| Compound | Space group | Case | Theory | Result | experiment |
|---|---|---|---|---|---|
| BaFe2O4 | No. 7 | - | r2SCAN+U | volume 17.6 Å³ per atom | BaFe2O4 (Cmc21): volume 15.40 Å³/atom (diffraction) |
| CaMnN2 | No. 166 | - | r2SCAN+rVV10 | density 4.79 g/cm³; energy above competing phases 5 meV/atom; cohesive energy 4.76 eV/atom | - |
| SnP2Se6 | No. 146 | - | rev-vdW-DF2 | volume 25.8 Å³ per atom | - |
| ordered TaI3.5Br0.5 | No. 8 | - | r2SCAN+rVV10 | magnetic moment 0.00 μB per atom | - |
| ThNF | No. 166 | gap: G0W0, wavelength: 589, thickness: 500 | r2SCAN with independent particles and G0W0's gap, at 589 nm | refractive index at 589 nm, if that lies below the direct gap 2.23; birefringence at 589 nm, if that lies below the direct gap 0.094 | - |
| CrTc | No. 221 | - | r2SCAN meta-GGA | formation energy 0.14 eV per atom | - |
| ZrNi8BeSi4 | I4/mcm | - | r2SCAN meta-GGA | density 7.07 g/cm³; cohesive energy 5.23 eV/atom; states at Fermi level 0.666 per eV per atom | - |
| Gd2Au2In | No. 127 | - | r2SCAN meta-GGA | bulk modulus 85 GPa | - |
| SrFeSi2O6 | No. 87 | - | r2SCAN+U | volume 13.7 Å³ per atom | - |
| Ca2RhO4 | No. 55 | - | r2SCAN meta-GGA | density 4.78 g/cm³; energy above competing phases 16 meV/atom; cohesive energy 5.27 eV/atom; states at Fermi level 0.20 per eV per atom | - |
| M'-YTaO4 | No. 13 | - | DD-RSH-CAM with spin-orbit coupling | calculated excess of the least direct gap over the band gap by DD-RSH-CAM 0.45 eV | - |
| PON | No. 12 | - | HSE06 hybrid DFT | calculated least direct gap 6.94 eV | - |
| Cs3SnTe | No. 194 | - | DFT (PBE) | density 2.94 g/cm³; energy above competing phases 453 meV/atom; cohesive energy 1.85 eV/atom | - |
| K2SeBr6 | No. 225 | - | r2SCAN meta-GGA | formation energy -1.01 eV per atom | - |
| CsNa4Au | No. 140 | - | r2SCAN meta-GGA | formation energy -0.10 eV per atom | - |
| Ba2Hg3O4I2 | C2/m | - | DFT-LDA | volume 24.7 Å³ per atom | - |